Computed values

compound; space group; system; theory; mean atomic volume [Å3/atom]; experiment
orthorhombic AsRbS6; Pmn21; -; r²SCAN+rVV10; 27.5; -
orthorhombic As8CuNi3O16; C222; -; DFT-r2SCAN; 13.8; -
orthorhombic Cu8S6Sn; Pmn21; treated as non-magnetic; DFT-r2SCAN; 18.6; -
monoclinic S10Sc3Ta2; C2/m; -; r²SCAN+D4; 21.6; -
rhombohedral BaPdSr; R3m; -; r²SCAN+rVV10; 41.5; -
tetragonal AgIn2LiS4; I-4; -; DFT-r2SCAN; 23.7; -
Au5Bi2Sb4; P-3m1; -; r²SCAN+D4; 24.4; -
cubic C26CuZr27; Fm-3m; treated as non-magnetic; DFT-r2SCAN; 13.3; -
rhombohedral B6CsO2Sc4; R-3m; -; r²SCAN+rVV10; 11.8; -
hexagonal CSb3Sr2Th3; P63/mcm; -; DFT-r2SCAN; 28.3; -
tetragonal ReSiW2; P4/nmm; -; DFT-r2SCAN; 14.7; -
Na2S·5H2O; Cmcm; -; r²SCAN+rVV10; 9.4; volume = 9.79 Å³/atom (diffraction)
monoclinic Fe2Ru8Si3Sn2Ti5; Cm; -; r²SCAN+rVV10; 13.6; -
monoclinic FeP6Pt; P2/c; -; DFT-r2SCAN; 14.9; -
trigonal BiLi7Ru; P3m1; -; DFT-PBEsol; 15.9; -
In8Ge7O24(CO4); P1; -; revTPSS; 12.7; -